Hf4CrN4 [I4/m], in the Hf4TiN4 lattice by HSE -> theoretical band-gap energy 0.00 eV
UFeS3 [Cmcm], +2.4% [001] uniaxial strain by WC -> theoretical band-gap energy 0.00 eV
SrCa3Cu4 [P3m1], uniaxial strain ∥ [1-100]: +2%, transverse dimensions constant by HSE -> theoretical band-gap energy 0.00 eV
Ga4AsSb3 [I-42m] by CAM-B3LYP -> theoretical band-gap energy 2.82 eV; vs experimental value: GaAs0.25Sb0.75 (alloy, F-43m): band gap 0.68 eV (polycrystal, 300 K, optical)
Ga2B4N3P3 [P3m1] by HSE -> theoretical band-gap energy 0.00 eV
Pd4Ag3Sn2 [C2/m], in the Pd4Cu3Sn2 lattice by HSE -> theoretical band-gap energy 0.00 eV
RbNbP2O8 [C2/m] by AM05 -> theoretical band-gap energy 2.67 eV
Na6CdSn2 [C2/m], at 4 GPa by r²SCAN -> theoretical band-gap energy 0.00 eV
Pd3O8 [R-3], in the Ni3O8 lattice by vdW-DF2 -> theoretical band-gap energy 0.00 eV
C6Cl2N4S2 [P2_1/c], 6 GPa by DD-RSH-CAM -> theoretical band-gap energy 1.94 eV
InAl2C [P6_3/mmc] by HSE -> theoretical band-gap energy 0.00 eV
BaYLiTe3 [P2_1/m] by B1WC -> theoretical band-gap energy 1.65 eV
Cu3AsS2Se2 [Fmm2], biaxially strained by +1.6% in the (100) plane by GGA-PBEsol -> theoretical band-gap energy 0.00 eV
Hg2Be5S7 [I-4m2] by HSE -> theoretical band-gap energy 1.89 eV
Fe3GaN [Cmcm], +1.5% biaxial strain in the (001) plane, other dimensions held by r²SCAN -> theoretical band-gap energy 0.00 eV
TiVCr2N4 [Pmm2], 3 GPa by HSE (remark: doubtful) -> theoretical band-gap energy 0.00 eV
La3CuN3 [P4/mmm] by HSE -> theoretical band-gap energy 0.00 eV
K2FeO2F4 [C2/m] by DD-r2SCANH -> theoretical band-gap energy 3.88 eV
HfGe2 [I4/mmm] by M06-SX -> theoretical band-gap energy 0.00 eV; vs experimental value: HfGe2 (Cmcm): band gap 0 eV (a metal, no gap)
V2CoIrSi2 [P-4m2], -2% [110] uniaxial strain by B1WC -> theoretical band-gap energy 0.97 eV
Ca3HfTiO7 [I4mm], 8 GPa by DD-PBE0 -> theoretical band-gap energy 3.68 eV
Zr4HfTaMo2C8 [C2/m], biaxially strained by -2% in the (001) plane by PBEsol+DMFT -> theoretical band-gap energy 0.00 eV
Ga2AlN3 [P3m1] by HSE -> theoretical band-gap energy 3.81 eV; vs experimental value: Ga2AlN3 (alloy, P63mc): band gap 4.09 eV (film, photoluminescence peak)
IrMn [P4/mmm], [110], [001] shear strain component = +1.2% by rVV10 -> theoretical band-gap energy 0.00 eV